DFT results

inverse perovskite La3InN, +3% isotropic strain within the (001) plane / SCAN / DOS near EF (about ±0.2 eV) 0.453 states/eV per atom / strain energy 20.00 meV atom⁻¹ / average in-plane stress (tensile positive) 3.884 GPa
NbTa3Co7Cu (P3m1, no. 156), [1-100]–[0001] shear strain: +1.5% / PBEsol / computed band gap 0.0 eV
TiZrO4 (C2/m, no. 12), -3% axial strain in the [001] direction / v2-sregTM (remark: doubtful) / CBM effective mass 3.87 m_e
C12H14Cl2N2O8 (P-1), at 3 GPa / evGW@r²SCAN / computed band gap 6.9 eV
In4Ga2P5As (P3m1, no. 156), +4.5% axial strain in the [1-100] direction / r²SCANh / computed minimum direct energy gap 0.737 eV
SiO2 (P6_222, no. 180), +0.8% axial strain in the [0001] direction / optB88-vdW / computed minimum direct energy gap 6.425 eV [experimental value: unstrained SiO2 (P42/mnm): optical gap 8.75 eV (single crystal, 290 K, optical absorption threshold)]
KNaNb2S6 (Cm, no. 8) / GAM / computed band gap 0.4 eV
TiNb6Ge (Amm2) / MACE-MPA-0 (machine-learned potential) (remark: without LO-TO splitting) / highest Γ-point phonon frequency 236 cm-1